Q: What does HSE06 give for Fe₂MgCu₃O₈ (space group #166)?
A: The calculated band gap is 0.00 eV.

Q: What does r2SCAN give for L21-AlTiNi₂?
A: The net spin moment is 0.00 μB/atom.

Q: What does rev-vdW-DF2 give for AuCl (space group #141)?
A: The theoretical density is 7.68 g/cc and the E_compound − E_competing phases is 10 meV atom⁻¹.
Experimentally, it has a density of 7.6 g/cm³.

Q: What does diffusion Monte Carlo on cohesion (with LDA's fixed nodes) give for Li₃BP₂O₈ (space group #2)?
A: The diffusion Monte Carlo cohesive energy is 5.39 eV per atom.

Task: estimate the r2SCAN result for the (20-1) Hf₂Y₂N₃ surface (space group #12).
Answer: E_vac − E_F 3.04 eV

Q: What does r²SCAN, at 300 K with vibrations give for rock-salt ScSb?
A: The r2SCAN volume at 300 K including vibrational effects is 25.72 A^3/atom.
Measurements on ScSb (Fm-3m) find a volume of 24.87 Å³/atom (diffraction).

Q: What does r²SCAN+rVV10 give for fluorite-type SrCl2 (space group Fm-3m)?
A: The elastic shear modulus is 16 GPa and the Young modulus is 42 GPa.
As measured, SrCl2 (Fm-3m) has a shear modulus of 14.34 GPa (fluorite, 300 K, Hill average of single-crystal constants, pulse ultrasonic elastic constants).

Task: estimate the r2SCAN result for TiScGe (space group #139) (ISPIN = 1).
Answer: atomic volume 18.5 A^3/atom

Task: estimate the GW (G0W0@HSE06) result for huanzalaite (WMgO₄).
Answer: calculated band gap 5.73 eV
Experiment gives WMgO4 (P2/c) a band gap of 4.06 eV (wolframite, direct, optical absorption).

Q: What does r²SCAN+rVV10 give for ordered CdSe₀.₈S₀.₂ (space group #156)?
A: The atomic volume is 27.7 A^3/atom.

Task: estimate the HSE06 result for Nb₃Sr₂CsO₁₀ (space group #123).
Answer: formation energy per atom -2.90 eV per atom

Q: What does diffusion Monte Carlo on cohesion (with LDA's fixed nodes, against r²SCAN) give for double perovskite CaBa₂TeO₆?
A: The change in cohesive energy on going from DFT to diffusion QMC is -0.19 eV per atom.

Q: What does HSE06 give for 3R-GaCuO₂?
A: The Heyd–Scuseria–Ernzerhof (HSE06) bulk modulus B is 169.8 GPa, the shear modulus (HSE06) is 63 GPa and the Young's modulus calculated with HSE06 is 169 GPa.
Measurements on GaCuO2 (R-3m) find a bulk modulus of 202 GPa (delafossite, powder).

Q: What does r2SCAN give for PtLi₈O₆ (space group #148)?
A: The net spin moment is 0.00 μB/atom.

Q: What does r2SCAN give for Al₅CoMn (space group #63)?
A: The spin-spiral energy gain over the lowest collinear state is 0.0 meV per magnetic atom, the spin rotation per unit length along the spiral propagation direction is 0 ° per nm and the angular deviation δθ from collinearity for the nearest twisted spin pair in the magnetic spiral is 0.00 degrees.

Task: estimate the r²SCAN+rVV10 result for HgMgSi₂As₄ (space group #82).
Answer: atomic volume 23.4 A^3/atom

Task: estimate the HSE06+D3 result for TiPbO₃ (space group #148).
Answer: atomic volume 14.7 A^3/atom
As measured, TiPbO3 (P4mm) has a volume of 12.63 Å³/atom (diffraction).

Task: estimate the r2SCAN result for VTiH₄ (space group #166).
Answer: net spin moment 0.00 μB/atom

Q: What does DD-r²SCANH with spin-orbit coupling give for AlInO₃ (space group #194)?
A: The offset of the lowest direct gap above the band gap computed with DD-r²SCANH is 0.32 eV.

Q: What does a fit to the RPA's screening (on r²SCAN's bands) give for MgCa₄O₅ (space group #12)?
A: The inverse screening length is 1.44 Å⁻¹.

Q: What does r2SCAN give for the (301) surface of TiAu4 (space group I4/m)?
A: The E_vac − E_F is 4.48 eV.

Q: What does r²SCAN+U+rVV10 give for CuI₂O₆ (space group #11)?
A: The spin-spiral energy gain over the lowest collinear state is 0.0 meV per magnetic atom, the angular deviation δθ from collinearity for the nearest twisted spin pair in the magnetic spiral is 0.00 degrees and the spin rotation per unit length along the spiral propagation direction is 0 ° per nm.

Q: What does r²SCAN+rVV10 give for Cu₃SbTe₄ (space group #121)?
A: The net spin moment is 0.00 μB/atom.

Task: estimate the HSE06 result for Y₂La₂BaO₇ (space group #136).
Answer: net spin moment 0.00 μB/atom

Task: estimate the r2SCAN result for Lu₂SrTe₄ (space group #62).
Answer: formation energy per atom -1.70 eV per atom

Task: estimate the PBEsol result for chalcopyrite CuTlSe₂.
Answer: theoretical density 7.04 g/cc, E_compound − E_competing phases 4 meV atom⁻¹ and DOS(E_F) 0.08 per eV per atom
Measurements on it find a density of 7.11 g/cm³ (chalcopyrite, L.T.).

Q: What does r2SCAN give for BiNa (space group #123)?
A: The formation energy per atom is -0.39 eV per atom.
When it is measured, the formation enthalpy is -0.338 eV/atom (298 K).

Q: What does r2SCAN give for ZnBa₂TeO₆ (space group #225)?
A: The B_0 is 133 GPa.
When ZnBa2TeO6 (12-layer polytype, R-3m) is measured, the bulk modulus is 108 GPa (powder, synchrotron X-ray diffraction in a diamond anvil cell with neon).

Q: What does r2SCAN give for YPaO4 (space group I41/amd)?
A: The B_0 is 210 GPa.

Task: estimate the r2SCAN result for Bi₂Li₈Te (space group #71).
Answer: atomic volume 20.2 A^3/atom

Q: What does r²SCAN+U give for MnCeSr₂O₆ (space group #14)?
A: The atomic volume is 13.4 A^3/atom.

Q: What does r²SCAN+rVV10 give for the (011) surface of PbGa2GeS6 (space group Fdd2)?
A: The surface energy σ is 0.39 J m⁻².